## monoclinic MoSeTe (space group Pm, no. 6)
MACE-MPA-0 (machine-learned potential) results
remark: doubtful: it includes the strain energy of another functional's geometry
ΔEf: -0.39 eV/atom

## orthorhombic Mo₂WTa₃ (space group Amm2, no. 38), Ag_Mo defect (14-fold site), 25% Ag
DFT (PBE) results
electronic density of states near the Fermi level (within about 0.4 eV): 0.797 states/eV per atom

## orthorhombic Ga₂S₂Se (space group Imm2, no. 44), (1 0 0) facet, 7.5 Å film
HSE06@PBE results
E_vac − E_VBM: 6.84 eV

## MoRu (space group P-6m2)
DFT (PBEsol) results
electronic density of states near the Fermi level (within about 0.2 eV): 0.902 states/eV per atom
Fermi velocity averaged over the Fermi surface: 5.061 10⁵ m/s

## hexagonal CuSrP (space group P6₃/mmc, no. 194), (112̄0) facet, 6.2 Å film
r2SCAN meta-GGA results
E_vac − E_VBM: 3.80 eV

## rhombohedral KCrS₂ (potassium chromium disulfide) (space group R3̄m, no. 166), (112̄0) facet, 3.6 Å film
DFT (PBE) results
net magnetization: 0.75 μB per atom

## trigonal ordered PbBr₀.₅I₁.₅ (space group P3m1, no. 156), neutral V_Pb defect (next to 3 Br and 3 I), 24-atom cell, from the pure elements
PBE+D3(BJ) results
energy of formation: 3.84 eV

## FeCoNi (space group I4mm)
MEAM (force field) results
bulk modulus: 193 GPa
observed: FeCoNi (alloy, Fm-3m): bulk modulus 177 GPa (from single-crystal sound velocities)

## InSb3Se6 (space group Cm), neutral Se vacancy (site 6 of 6), 30-atom cell, from the pure elements
PBE+D3(BJ) results
energy of formation: 1.80 eV

## chalcopyrite In₀.₅Ga₀.₅P, (1 1 0) facet, 6.0 Å film
DFT (PBEsol) results
calculated minimum direct band gap: 0.780 eV
observed: bulk In0.5Ga0.5P (alloy, F-43m): band gap 1.9 eV (295 K)

## rhombohedral AlMg₄Sb (space group R3̄m, no. 166), neutral V_Mg defect (10-fold site), 24-atom cell, from the pure elements
DFT (PBE) results
remark: doubtful: it includes the strain energy of another functional's geometry
energy of formation: 0.99 eV

## tetragonal RhLaGe₃ (space group I4mm, no. 107), (1 0 0) facet, 8.9 Å film
DFT (PBE) results
mean NN distance: 2.598 angstrom
film thickness (nucleus to nucleus): 6.936 angstrom
min. internuclear distance: 2.383 angstrom